Simulation summary

[PET-OMat-S (machine-learned potential)] SrPbSe2 (space group R-3m, #166): volume = 30.9 Å³ per atom
[WC] PbCdSSe (space group P3m1): volume = 28.1 Å³ per atom
[SevenNet-l3i5 (machine-learned potential)] Hf3PbO8 (space group I-42m, #121): volume = 11.7 Å³ per atom
[PET-MAD-S 1.6 (machine-learned potential)] SrHgSi (space group P6_3/mmc, #194): volume = 26.1 Å³ per atom
[r²SCAN+SOC] Cu2In3 (space group P-3m1, #164): volume = 19.2 Å³ per atom
[r²SCAN+rVV10] CdGe2Cl6 (space group C2/m): volume = 25.1 Å³ per atom
[GGA-PBEsol] ScHf3Nb2 (space group P-62m, #189): volume = 20.4 Å³ per atom
[HSE06 hybrid DFT] Mn2CoGa (space group F-43m, #216), ε_biax = +3.6% in the (001) plane: volume = 14.6 Å³ per atom
[r2SCAN meta-GGA] Nb2Al3 (space group P4/m, #83): volume = 16.4 Å³ per atom
[PBE0-1/3+SOC] Ba2MgCl6 (space group P-62m, #189): volume = 25.4 Å³ per atom
[GGA-PBEsol] ordered Cs0.5K0.5AgO2 (space group C2, #5): volume = 22.4 Å³ per atom
[WC] Cs2LaBiTe4 (space group P2/m, #10): volume = 40.8 Å³ per atom
[HSE06 hybrid DFT] WPt3Cu2 (space group P4/mmm, #123): volume = 14.1 Å³ per atom
[HSE06 hybrid DFT] MgCd2Zn4O7 (space group Cm, #8), ε_biax = -1% in the (001) plane: volume = 10.6 Å³ per atom
[r²SCAN+rVV10+SOC] TiHfO4 (space group I41/a): volume = 10.5 Å³ per atom
[PET-OMAD-S (machine-learned potential)] MgHg2S3 (space group Immm, #71): volume = 19.5 Å³ per atom
[N12] ordered Hg0.5Zn0.5Te (space group I-42d, #122), at 1.5 GPa: volume = 30.5 Å³ per atom
[r²SCAN+SOC] Cs4TlI4Cl (space group I4): volume = 53.5 Å³ per atom
[HSE06 hybrid DFT] K2Li2SnSe4 (space group C2/m): volume = 24.9 Å³ per atom
[HSE06 hybrid DFT] WNbMoAl (space group P4mm, #99): volume = 16.0 Å³ per atom
[HSE06 hybrid DFT] Ni2Li (space group P-3m1, #164): volume = 11.5 Å³ per atom
[mBEEF] stishovite (SiO2) (space group P4_2/mnm, #136), uniaxial strain ∥ [100]: -2%: volume = 7.7 Å³ per atom [measured: unstrained SiO2 (P42/mnm): volume 7.79 Å³/atom (diffraction)]
[PET-OMAD-S (machine-learned potential)] ordered Cd0.4Zn0.6S0.8Se0.2 (space group R3m, #160): volume = 22.0 Å³ per atom
[r2SCAN meta-GGA] LaSF (space group P4/nmm): volume = 19.0 Å³ per atom [measured: volume 19.09 Å³/atom (diffraction)]
[optB86b-vdW] zinc-blende CdSe (space group F-43m, #216), uniaxial strain ∥ [110]: +3%: volume = 29.3 Å³ per atom [measured: unstrained CdSe (P63mc): volume 28.05 Å³/atom (diffraction)]
[PET-MAD-S 1.6 (machine-learned potential)] PtAg (space group Fddd): volume = 16.2 Å³ per atom
[PET-OMat-S+D3(BJ) (machine-learned potential)] ordered Zn0.75Cd0.25S0.25Se0.5Te0.25 (space group Pm, #6): volume = 24.6 Å³ per atom
[HSE06 hybrid DFT] Ta3NbVN5 (space group P3m1, #156): volume = 10.2 Å³ per atom
[BEEF-vdW] Ir3Zn (space group Pmmm, #47): volume = 14.5 Å³ per atom
[rVV10] Mg4Cl3FAt4 (space group I-42m, #121): volume = 28.0 Å³ per atom
[r2SCAN meta-GGA] MnRh2Al3 (space group P4/mmm, #123), ε_biax = +0.75% in the (001) plane: volume = 13.4 Å³ per atom
[GGA-PBEsol] Li2MgHgF6 (space group R3), +2% uniaxial strain along [0001]: volume = 11.3 Å³ per atom